Calculated properties

GFN1-xTB (tight binding) run on rock-salt lead(II) selenide (Fm-3m), P = 0.5 GPa finished: volume = 25.9 Å³/atom [expt.: PbSe (Fm-3m) at ambient pressure: volume = 28.71 Å³/atom (diffraction)]
LDA run on orthorhombic intermetallic Fe2Pt3Ni3 (Pmmm) finished: volume = 12.3 Å³/atom
PBE run on monoclinic SnGe3HfSiP8 (Pm) finished: volume = 24.4 Å³/atom
PBE+U run on MnB2SnO6 (R-3) finished: volume = 10.5 Å³/atom [expt.: volume = 10.15 Å³/atom (diffraction)]
LDA run on cubic molybdic oxide (MoO3) (Pm-3m) finished: volume = 13.3 Å³/atom [expt.: MoO3 (Pnma): volume = 12.68 Å³/atom (293 K, diffraction)]
PBE run on Nb3FeCo3B7 (Cmcm) finished: volume = 9.3 Å³/atom
PET-OMAD-S (machine-learned potential) run on cubic Ga4AsN3 (P-43m) finished: volume = 13.8 Å³/atom
PBE run on PdSb2 (Pa-3) finished: volume = 23.6 Å³/atom [expt.: volume = 22.45 Å³/atom (diffraction)]
PBE+D3(BJ) run on trigonal W2S3Se (P3m1) finished: volume = 18.0 Å³/atom
PBE run on tetragonal ZrNbN2 (zirconium niobium nitride) (P4/mmm), under biaxial strain of +1% in the (001) plane finished: volume = 11.6 Å³/atom
PBE+D3(BJ) run on NbW3S8 (P-6m2), +1.2% biaxial strain in the (0001) plane finished: volume = 18.0 Å³/atom
SevenNet-l3i5 (machine-learned potential) run on anti-K2NiF4-type Ba4As2O, under biaxial strain of +1.6% in the (100) plane finished: volume = 34.7 Å³/atom